First-principles data

DFT (PBEsol) gives Pt4Pd [C2/m] an atomic volume of 14.9 Å3/atom. RPBE predicts that GeSi3C4 [Pm] has an electronic DOS in a window of about ±0.2 eV centered on the Fermi energy of 0.269 states/eV per atom. DFT (PBE) predicts that monoclinic NaAuO2 [C2/m, #12] has a mass density of 7.384 g/cm3, a lattice parameter along the a axis of 6.827 Å, a unit cell dimension c of 6.238 Å and a β (conventional cell) of 119.3 °. DFT (PBE) gives fluorite CdF2 [Fm-3m] (on the lattice of CaF2) (remark: without LO-TO splitting) a highest optical phonon frequency at Γ of 274 cm⁻¹. Experimentally, unstrained CdF2 (Fm-3m) has a highest zone-centre phonon of 315 cm⁻¹ (300 K, Raman scattering). PET-MAD-S 1.6+D3(BJ) (machine-learned potential) gives Co2GeSi [P21] (+1.2% uniaxial strain along [001]) (remark: without LO-TO splitting) a highest optical phonon frequency at Γ of 430 cm⁻¹. PET-OMat-S (machine-learned potential) predicts that B2 AuMg (+1.2% uniaxial strain parallel to [001]) has an atomic volume of 18.1 Å3/atom. Measurements on unstrained AuMg (Pm-3m) find a volume of 17.31 Å³/atom (diffraction). DFT (PBE) predicts that monoclinic Li3SbNi2O6 [C2/c, #15] (+1.5% biaxial strain in (100), no Poisson relaxation) has a largest local magnetic moment (spin contribution) of 1.536 μ_B, a strain energy per atom of 3.624 meV atom⁻¹ and a direction-averaged in-plane stress σip (positive for tension) of 4.268 GPa. Experiment gives Li3SbNi2O6 (C2/m) an ordered moment of 1.62 μB (for Ni, at a low temperature, by neutron diffraction, on a powder). DFT-LDA gives AgIn [P4/mmm] (+3.6% biaxial strain in the (001) plane) a lattice parameter along the a axis of 3.149 Å, a unit cell dimension c of 3.948 Å, a mass density of 9.443 g/cm3, a mean nearest-neighbour (NN) spacing of 2.976 Å, a shortest center-to-vertex distance in the In coordination polyhedron of 2.976 Å and a longest In–neighbour distance in the first coordination sphere of 3.149 Å. DFT-LDA predicts that trigonal VS2 [P-3m1, #164] has an electronic DOS in a window of about ±0.2 eV centered on the Fermi energy of 0.647 states/eV per atom and a mean Fermi velocity ⟨vF⟩ of 3.629 10⁵ m/s. rigid-ion Morse (force field) predicts that BaSrCaMgGe2O8 [P3m1] (remark: without LO-TO splitting) has a highest optical phonon frequency at Γ of 949 cm⁻¹. DFT-LDA predicts that a sheet of Bi2S3 (uniaxial strain of +6% parallel to the shortest primitive vector, no Poisson relaxation) has an ionisation energy of 6.48 eV. MACE-MPA-0 (machine-learned potential) predicts that tetragonal perovskite CsAgF3 has an atomic volume of 18.6 Å3/atom. Experiment gives it a volume of 17.94 Å³/atom (diffraction).